With r2SCANh, we obtain for Be8Sn7SiAs12P4 (space group P1, triclinic) a magnetic moment of 0.00 μB per atom.
Calculations on CaRhSb (space group Pnma, orthorhombic) with r2SCAN+rVV10 yield a volume of 21.4 Å³ per atom.
With HSE06, as a correction to r2SCAN+rVV10, we obtain for the B6As (10-11) surface (space group R-3m, rhombohedral) (remark: about 0.5 eV less on a face of like energy) an ionisation energy by HSE06 at the most stable face of 7.03 eV and an electron affinity by HSE06 of 3.62 eV.
With r²SCAN, we obtain for Ag2HgGeO4 (space group Fmm2, orthorhombic) a density of 7.55 g/cm³, an energy above competing phases of 72 meV/atom and a cohesive energy of 3.46 eV/atom.
With r²SCAN, we obtain for Co3Al3Si4 (space group Im-3m, cubic) a shear modulus of 62 GPa and a Young's modulus of 166 GPa.
Calculations on La3GaO6 (space group Cmc2_1, orthorhombic) with r2SCAN+rVV10 yield a density of 6.18 g/cm³, an energy above competing phases of 2 meV/atom and a cohesive energy of 6.67 eV/atom.
With r²SCAN, we obtain for Mn3Co4Ga (space group I4/mmm) a bulk modulus of 198 GPa.
Calculations on V3S4 (space group P6_3/m, hexagonal) with r²SCAN yield a magnetic moment of 0.00 μB per atom.
Calculations on ZnInAlTe4 (space group I-4, tetragonal) with r2SCAN+rVV10 yield a calculated band gap of 1.46 eV.
Calculations on the DyGaO3 (121) surface (space group Pnma, orthorhombic) with r²SCAN (remark: 4f levels left out) yield an ionization energy of 6.64 eV.
With HSE06 with spin-orbit coupling where it matters, at 300 K, we obtain for CuInW2O8 (space group C2/c) a density-of-states mass of the electrons in HSE06 of 4.05 mₑ.
With r2SCAN+rVV10, we obtain for Cd8Zn3PdTe12 (space group P1) a volume of 32.2 Å³ per atom.
With r²SCAN, we obtain for tetragonal BaO2 (space group I4/mmm, tetragonal) an elongation of the equilibrium shape of 1, a flatness of the equilibrium shape of 1.433, a share of the equilibrium shape on its main form of face of 58 %, a mean surface energy of the equilibrium shape of 0.43 J/m², a formation energy of a 5 nm particle of -2.020 eV per atom and a sphericity of the equilibrium shape of 0.79.
Calculations on the In2BiP (001) surface (space group I-42d, tetragonal) with r2SCAN+rVV10 yield a surface energy of 0.69 J/m².
With HSE06, we obtain for 24R-SiC (space group R3m) a calculated band gap of 2.60 eV. When it is measured, the band gap is 2.73 eV (24-layer polytype, optical).
With r²SCAN, we obtain for the GdHfRh2 (102) surface (space group P4/mmm, tetragonal) a surface energy of 1.46 J/m².
Calculations on RhGeTe4 (space group P2/m, monoclinic) with r2SCAN+rVV10 yield a bulk modulus of 61 GPa.
With r²SCAN, we obtain for the Ac2InTe (101) surface (space group Cmcm, orthorhombic) a surface energy of 0.61 J/m².
Calculations on a neutral vacancy on the manganese sublattice (V_Mn) in MnFe2Ge3 (space group Cmmm, orthorhombic) (Mn-rich regime) with r²SCAN yield a formation energy of 1.03 eV.
Calculations on chalcopyrite CuAlSe2 with HSE06 yield an energy of the cheapest swap of two unlike atoms of 1.34 eV.
With HSE06, we obtain for Bi16TiSn15O56 (space group P-1) a calculated band gap of 3.76 eV.
Calculations on the FeRh4Ge2 (0001) surface (space group R-3m, rhombohedral) with RPBE yield an adsorption energy of H by RPBE of 0.25 eV, an adsorption energy of S by RPBE of -0.699 eV and an adsorption energy of H less that of S by RPBE of 0.95 eV.
Calculations on Zr3Ni3Sb4 (space group I-43d, cubic) with r²SCAN yield a density of 8.27 g/cm³, an energy above competing phases of 17 meV/atom and a cohesive energy of 4.82 eV/atom.
Calculations on ilmenite-type MgSnO3 (space group R-3, rhombohedral) with evGW0 yield a calculated band gap of 5.58 eV. Experiment gives MgSnO3 (phase not stated) an optical gap of 3.38 eV (film, direct allowed, spray-deposited from 1:1 Mg:Sn solution, annealed at 500 C, Tauc plot).
Calculations on MoAs2O7 (space group P2_1/c, monoclinic) with r²SCAN yield a magnetic moment of 0.00 μB per atom.
Calculations on Sr2Sn (space group Pnma, orthorhombic) with r2SCAN+rVV10 yield a volume of 37.6 Å³ per atom. Measurements on it find a volume of 37.94 Å³/atom (diffraction).
With r²SCAN, we obtain for the CoIr2Te6 (20-1) surface (space group C2/m, monoclinic) a surface energy of 0.44 J/m².
With r2SCAN+rVV10, we obtain for LiNi4Al8 (space group I4/mmm, tetragonal) a formation energy of -0.47 eV per atom.
Calculations on the (11-20) surface of ZnInAsTe (space group R3m) (atoms: as cut) with r2SCAN+rVV10 yield a semilocal ionisation energy of 4.95 eV and a semilocal electron affinity of 4.18 eV.
Calculations on α-B (space group R-3m, rhombohedral) with HSE06 yield a calculated band gap of 2.10 eV. As measured, B (β-rhombohedral, R-3m) has a band gap of 1.5 eV (approximate).
Calculations on La3Ag4Al4 (space group Immm, orthorhombic) with r²SCAN yield a shear modulus of 24 GPa and a Young's modulus of 64 GPa.
With r2SCAN+U+rVV10, we obtain for InMoO3 (space group P21/m) a magnetic moment of 0.00 μB per atom.